DFT results

r²SCAN+rVV10 run on La2Mg2Sb3 [R-3m] finished: bulk modulus K = 55 GPa
hybrid DFT (HSE06) run on CsLuCdTe3 [Cmcm] finished: computed minimum direct band gap = 2.27 eV, bandgap calculated with spin–orbit coupling (SOC) = 1.91 eV
r²SCAN+rVV10 run on CdC₆O₄N₁₀H₈ [C2/c] finished: V/N = 10.2 Å³/atom; vs expt.: volume 10.58 Å³/atom (193 K, diffraction)
DFT (r2SCAN) run on MnSi₁₅N₃₂ [R-3] finished: bulk modulus K = 346 GPa
DFT (r2SCAN) run on Cu₂ZrSn [Fm-3m], (331) slab (remark: perhaps lowered by a distortion) finished: surface formation energy = 0.94 J/m2
r²SCAN+DMFT at 600 K with a fixed double counting, paramagnetic run on Fe3CoAl4 [P4/mmm], double counting: fixed, kelvin: 600 finished: DMFT spectral gap in the paramagnetic state = 0.0 eV
r²SCAN+rVV10 run on chalcostibite CuSbS₂, (001) slab finished: ionization potential = 4.40 eV; vs expt.: CuSbS2 (Pnma): ionisation energy 4.98 eV (thermally treated, after in vacuo surface cleaning, residual Na and oxide, XPS)
DFT (r2SCAN) run on NbAs [I41md], (105) surface finished: surface formation energy = 1.99 J/m2
DFT (r2SCAN) run on HfSnO4 [Cmmm] finished: lowest formation energy of an AB + BA antisite defect pair = 0.23 eV
G0W0 with spin-orbit coupling run on Zn₃As₂O₆ [Pbam] finished: computed E_gap = 5.90 eV
DFT (r2SCAN) run on Hf₇VO₁₆ [Fm-3m] (remark: the magnetic order is undecided) finished: net magnetization = 0.04 μ_B/atom
r²SCAN+rVV10 run on scheelite-type BaWO₄ [I4₁/a] finished: elongation of the equilibrium crystal shape = 1, Wulff shape flatness = 1.16, Wulff area fraction of the main facet family = 41 %, Wulff-averaged surface energy = 0.66 J/m2, formation energy at a particle size of 5 nm = -2.815 eV per atom, sphericity (Wulff construction) = 0.93